DFT results

Calculations on the (11-20) surface of CdHg2Te3 (P3m1) (4.6 Å film) with r2SCAN yield an average nearest-neighbor distance of 2.763 Å, a vertical distance between the film's topmost and bottommost nuclei of 2.838 Å and a shortest interatomic distance d_min of 2.762 Å. Calculations on the (100) surface plane of HfSiO4 (No. 113) (film thickness 9.0 Å) with PBEsol yield an ionization potential (IP) of 7.49 eV. Calculations on spinel MgIn2O4 (Fd-3m) with PBEsol yield a frequency of the highest optical mode at Γ in the computed cell of 578.2 cm^-1. Calculations on In4GaAs5 (Cm) with r2SCAN yield a V/N of 27.4 Å^3/atom. Calculations on Sn2S2SeTe (No. 156) with LDA yield a D(E) averaged from about 0.4 eV below to about 0.4 eV above E_F of 0.267 states/eV per atom. With rSCAN, we obtain for InB2Al3P6 (Cm) (remark: doubtful: it includes the strain energy of another functional's geometry) an enthalpy of formation of -0.39 eV per atom. Calculations on tetragonal HfO2 with PBE yield a V/N of 11.3 Å^3/atom. In the lab, HfO2 (P21/c) shows a volume of 11.53 Å³/atom (diffraction). Calculations on the (10-10) surface of wurtzite CdSe (P63mc) (14.8 Å film) with LAK yield an E_vac − E_CBM of 4.15 eV. When CdSe (P63mc) is measured, the electron affinity is 4.95 eV (approximate value).